First-principles data

cubic Mo (molybdenum) (Im-3m, #229) by PBEsol → a-axis length 3.132 Å, ρ_calc 10.38 g/cc, mean nearest-neighbour distance 2.712 Å, minimum first-shell coordination distance d_min of Mo 2.712 Å, maximum first-shell Mo–neighbour separation r_max 2.712 Å [measured: a = 3.147 Å (bcc, 293 K), density 10.2 g/cm³ (bc cubic, 293 K)]
SiC3O8 (C2) by PBEsol → a-axis length 5.928 Å, lattice parameter b 5.903 Å, cell parameter along the c axis 5.921 Å, ρ_calc 3.079 g/cc, mean nearest-neighbour distance 1.390 Å, interaxial angle β in the conventional cell 90.32 degrees
monoclinic LiNbO2S (Cc, #9) by PBEsol → a-axis length 9.527 Å, lattice parameter b 5.649 Å, cell parameter along the c axis 6.136 Å, ρ_calc 4.122 g/cc, mean nearest-neighbour distance 2.000 Å, interaxial angle β in the conventional cell 126.9 degrees
hexagonal LaNi3Pb2 (P6/mmm, #191), at a pressure of 4.5 GPa by PBE → a-axis length 5.740 Å, cell parameter along the c axis 4.073 Å, ρ_calc 10.42 g/cc, mean nearest-neighbour distance 2.740 Å, minimum first-shell coordination distance d_min of Pb 2.625 Å, maximum first-shell Pb–neighbour separation r_max 2.625 Å
monoclinic Ba3Sn2As4 (P21/c, #14), under uniaxial strain of +1.2% in the [001] direction by LDA → a-axis length 7.931 Å, lattice parameter b 19.51 Å, cell parameter along the c axis 7.959 Å, ρ_calc 5.525 g/cc, mean nearest-neighbour distance 2.826 Å, minimum first-shell coordination distance d_min of Sn 2.584 Å [measured: Ba3Sn2As4 (P21/c): a = 8.066, b = 19.861, c = 7.931 Å (X-ray diffraction, on the paper's own axes)]
K3Re2OBr10 (I4/mmm) by PBEsol → a-axis length 7.379 Å, cell parameter along the c axis 17.68 Å, ρ_calc 4.502 g/cc, mean nearest-neighbour distance 2.567 Å, minimum first-shell coordination distance d_min of O 1.835 Å, maximum first-shell O–neighbour separation r_max 1.835 Å
CuAu-ordered GaAs0.5Sb0.5, under uniaxial strain of +3% in the [001] direction by PBE → a-axis length 4.196 Å, cell parameter along the c axis 6.158 Å, ρ_calc 5.149 g/cc, mean nearest-neighbour distance 2.573 Å, minimum first-shell coordination distance d_min of Sb 2.664 Å, maximum first-shell Sb–neighbour separation r_max 2.664 Å
monoclinic ordered NiGe0.5Si0.5 (P21/m, #11), under uniaxial strain of +2.4% in the [100] direction by PBEsol → a-axis length 5.352 Å, lattice parameter b 3.329 Å, cell parameter along the c axis 5.642 Å, ρ_calc 7.206 g/cc, mean nearest-neighbour distance 2.300 Å, minimum first-shell coordination distance d_min of Ge 2.335 Å
CaCeCuO4 (Aem2), +0.5% biaxial strain in the (001) plane by LDA → a-axis length 5.491 Å, lattice parameter b 5.115 Å, cell parameter along the c axis 11.95 Å, ρ_calc 6.089 g/cc, mean nearest-neighbour distance 2.033 Å, minimum first-shell coordination distance d_min of Ca 2.204 Å
Ga2PAs (P3m1) by PBEsol → a-axis length 3.909 Å, cell parameter along the c axis 6.448 Å, ρ_calc 4.775 g/cc, mean nearest-neighbour distance 2.382 Å, minimum first-shell coordination distance d_min of Ga 2.365 Å, maximum first-shell Ga–neighbour separation r_max 2.454 Å
CsAlSeTe (Fmmm) by PBE → a-axis length 6.994 Å, lattice parameter b 12.42 Å, cell parameter along the c axis 13.16 Å, ρ_calc 4.257 g/cc, mean nearest-neighbour distance 2.772 Å
ε-cobalt monosilicide by PBE → a-axis length 4.429 Å, ρ_calc 6.652 g/cc, mean nearest-neighbour distance 2.316 Å, minimum first-shell coordination distance d_min of Si 2.316 Å, maximum first-shell Si–neighbour separation r_max 2.741 Å [measured: a = 4.444 Å (B20), density 6.56 g/cm³ (300 K)]
B6P5N (Cm) by r2SCAN → a-axis length 5.377 Å, lattice parameter b 9.321 Å, cell parameter along the c axis 5.372 Å, ρ_calc 3.053 g/cc, mean nearest-neighbour distance 1.801 Å, interaxial angle β in the conventional cell 109.2 degrees
trigonal Zr3TaAl2C2 (P3m1, #156), under uniaxial strain of -0.75% in the [0001] direction by r2SCAN → a-axis length 3.258 Å, cell parameter along the c axis 14.30 Å, ρ_calc 6.731 g/cc, mean nearest-neighbour distance 2.430 Å, minimum first-shell coordination distance d_min of C 2.206 Å, maximum first-shell C–neighbour separation r_max 2.300 Å
LaInO3 (R-3c), +2% uniaxial strain along [0001] by PBEsol → a-axis length 5.856 Å, cell parameter along the c axis 14.22 Å, ρ_calc 7.119 g/cc, mean nearest-neighbour distance 2.186 Å, minimum first-shell coordination distance d_min of O 2.154 Å, maximum first-shell O–neighbour separation r_max 2.314 Å
TlPbI2Br (P4/mmm) by PBEsol → a-axis length 6.215 Å, cell parameter along the c axis 5.762 Å, ρ_calc 5.560 g/cc, mean nearest-neighbour distance 3.243 Å, minimum first-shell coordination distance d_min of I 3.107 Å, maximum first-shell I–neighbour separation r_max 3.107 Å
rhombohedral Ta4Mo2RuCo (R-3m, #166), (0001)-plane biaxial strain: -2% by PBEsol → a-axis length 4.358 Å, cell parameter along the c axis 22.20 Å, ρ_calc 14.67 g/cc, mean nearest-neighbour distance 2.678 Å, minimum first-shell coordination distance d_min of Co 2.673 Å, maximum first-shell Co–neighbour separation r_max 2.751 Å
trigonal Pb3SeTe2 (P-3m1, #164), at a pressure of 1 GPa by PBE → a-axis length 4.522 Å, cell parameter along the c axis 11.07 Å, ρ_calc 8.094 g/cc, mean nearest-neighbour distance 3.175 Å, minimum first-shell coordination distance d_min of Pb 3.110 Å, maximum first-shell Pb–neighbour separation r_max 3.245 Å
rhombohedral NaLiClBr (R3m, #160), at a pressure of 1 GPa by PBE → a-axis length 3.900 Å, cell parameter along the c axis 19.33 Å, ρ_calc 2.842 g/cc, mean nearest-neighbour distance 2.708 Å, minimum first-shell coordination distance d_min of Na 2.786 Å, maximum first-shell Na–neighbour separation r_max 2.919 Å
hexagonal Ti3MoS8 (P-6m2, #187) by PBE+D3(BJ) → a-axis length 3.258 Å, cell parameter along the c axis 23.49 Å, ρ_calc 3.814 g/cc, mean nearest-neighbour distance 2.416 Å, minimum first-shell coordination distance d_min of S 2.411 Å, maximum first-shell S–neighbour separation r_max 2.423 Å
tetragonal ZrGa3 (I4/mmm, #139) by PBEsol → a-axis length 3.864 Å, cell parameter along the c axis 9.031 Å, ρ_calc 7.398 g/cc, mean nearest-neighbour distance 2.732 Å [measured: a = 3.971, c = 8.729 Å (diffraction)]
Pb3ZrTi2O9 (Cmm2), +2.4% uniaxial strain along [010] by PBE → a-axis length 5.606 Å, lattice parameter b 17.12 Å, cell parameter along the c axis 4.402 Å, ρ_calc 7.485 g/cc, mean nearest-neighbour distance 2.028 Å, minimum first-shell coordination distance d_min of O 1.747 Å
Y2HgSe4 (P3m1), at 1.5 GPa by PBEsol → a-axis length 4.616 Å, cell parameter along the c axis 12.08 Å, ρ_calc 5.171 g/cc, mean nearest-neighbour distance 2.620 Å, average distance from the Hg site to its first coordination shell 2.514 Å
trigonal ordered GaSe0.5S0.5 (P3m1, #156) by PBE+D3(BJ) → a-axis length 3.693 Å, cell parameter along the c axis 31.31 Å, ρ_calc 4.498 g/cc, mean nearest-neighbour distance 2.417 Å, minimum first-shell coordination distance d_min of Se 2.458 Å, maximum first-shell Se–neighbour separation r_max 2.460 Å
orthorhombic BaCoSO (Cmcm, #63) by PBEsol → a-axis length 3.895 Å, lattice parameter b 12.50 Å, cell parameter along the c axis 6.019 Å, ρ_calc 5.538 g/cc, mean nearest-neighbour distance 2.226 Å, minimum first-shell coordination distance d_min of S 2.263 Å [measured: a = 3.988, b = 12.755, c = 6.107 Å (X-ray powder diffraction, on the paper's own axes)]
TiNb3Co8 (P-4m2) by PBEsol → a-axis length 4.676 Å, cell parameter along the c axis 6.612 Å, ρ_calc 9.165 g/cc, mean nearest-neighbour distance 2.459 Å
hexagonal TaWSe4 (P-6m2, #187) by rev-vdW-DF2 → a-axis length 3.376 Å, cell parameter along the c axis 12.97 Å, ρ_calc 8.831 g/cc, mean nearest-neighbour distance 2.575 Å, minimum first-shell coordination distance d_min of Ta 2.591 Å, maximum first-shell Ta–neighbour separation r_max 2.591 Å [measured: W0.50Ta0.50Se2 (alloy, CdCl2 type, R-3m): density 8.999 g/cm³ (powder, X-ray density)]
tetragonal TiWAl6 (P4/mmm, #123), (001)-plane biaxial strain: -0.8% by PBE → a-axis length 3.789 Å, cell parameter along the c axis 8.488 Å, ρ_calc 5.362 g/cc, mean nearest-neighbour distance 2.680 Å, minimum first-shell coordination distance d_min of Ti 2.680 Å, maximum first-shell Ti–neighbour separation r_max 2.840 Å
monoclinic Al4N3F3 (C2, #5), (001)-plane biaxial strain: -2% by PBE → a-axis length 9.287 Å, lattice parameter b 4.543 Å, cell parameter along the c axis 5.263 Å, ρ_calc 3.543 g/cc, mean nearest-neighbour distance 1.877 Å, minimum first-shell coordination distance d_min of Al 1.837 Å
monoclinic Cd2Si2P3I3 (Cm, #8), at a pressure of 4 GPa by rev-vdW-DF2 → a-axis length 19.73 Å, lattice parameter b 3.667 Å, cell parameter along the c axis 6.305 Å, ρ_calc 5.622 g/cc, mean nearest-neighbour distance 2.591 Å, minimum first-shell coordination distance d_min of Si 2.351 Å
monoclinic GaAlO3 (P21, #4), under uniaxial strain of -0.75% in the [100] direction by PBEsol → a-axis length 5.572 Å, lattice parameter b 5.013 Å, cell parameter along the c axis 5.669 Å, ρ_calc 3.478 g/cc, mean nearest-neighbour distance 1.746 Å, minimum first-shell coordination distance d_min of O 1.699 Å
orthorhombic NbMo3 (Cmmm, #65) by r2SCAN → a-axis length 3.184 Å, lattice parameter b 4.514 Å, cell parameter along the c axis 9.009 Å, ρ_calc 9.767 g/cc, mean nearest-neighbour distance 2.723 Å, minimum first-shell coordination distance d_min of Nb 2.762 Å